When La3Tl2Ga in P-3m1 is calculated with DFT-LDA, the DOS within ~0.2 eV of E<sub>F</sub> is 0.790 states/eV per atom. We ran RPA@r²SCAN on Al1 Ge1 Ni2 in P4/mmm, #123 (remark: doubtful: the cell and its end members may not have kept one structure) and found that its mixing energy relative to NiAl and NiGe in the Pm-3m structure is -30.02 meV/atom. We ran PBEsol+D3(BJ) on Ge2 In3 Sb3 Sn1 in R3, #146 and found that its volume is 24.7 Å^3/atom. When TaCo2Ni in P4/mmm is calculated with PET-OMat-S (machine-learned potential), the bulk modulus is 221 GPa. When ScInSb2S6 in R3m (+1.5% biaxial strain in the (0001) plane) is calculated with PBE0, the calculated energy gap is 1.67 eV. We ran r2SCAN meta-GGA on ordered LuZnAl<sub>2</sub>Si<sub>0.5</sub>Ge<sub>0.5</sub> in Amm2, #38 and found that its calculated energy gap is 0.00 eV. We ran r2SCAN meta-GGA on Pb1 Se2 Zn1 in Cm, #8 and found that its formation energy from the elements is -0.63 eV per atom. We ran HSE06 hybrid DFT on Sr2InTaO6 in C2/m and found that its calculated minimum vertical band gap is 5.768 eV. Experiment gives Sr2InTaO6 (P21/c) a band gap of 3.84 eV (powder, diffuse reflectance). When Au1 Ru1 Zn2 in P4/mmm, #123 is calculated with MACE-MPA-0 (machine-learned potential), the VRH shear modulus G is 57.91 GPa, the Hill-averaged Young's modulus is 153.0 GPa, the elastic constant C<sub>11</sub> is 214.9 GPa, the elastic constant C<sub>12</sub> is 109.5 GPa, the elastic constant C<sub>13</sub> is 123.2 GPa and the elastic constant C<sub>33</sub> is 154.8 GPa. When Si2 V1 Zr2 in P4/mbm, #127 (lattice fixed to that of Nb<sub>2</sub>VSi<sub>2</sub>) is calculated with DFT-LDA, the DOS within ~0.2 eV of E<sub>F</sub> is 0.504 states/eV per atom. We ran WC on Al1 Ba1 O6 Sr1 W1 in F-43m, #216 and found that its DOS within ~0.4 eV of E<sub>F</sub> is 0.430 states/eV per atom and its mixing energy relative to Ba<sub>2</sub>WAlO<sub>6</sub> and Sr<sub>2</sub>WAlO<sub>6</sub> in the Fm-3m structure is 8.154 meV/atom. We ran DFT-LDA on B1 Ga1 P2 in R3m, #160 (uniaxial [1-100] strain of +3%) and found that its strain energy is 7.682 meV/atom and its uniaxial normal stress (compression negative) is 5.350 GPa.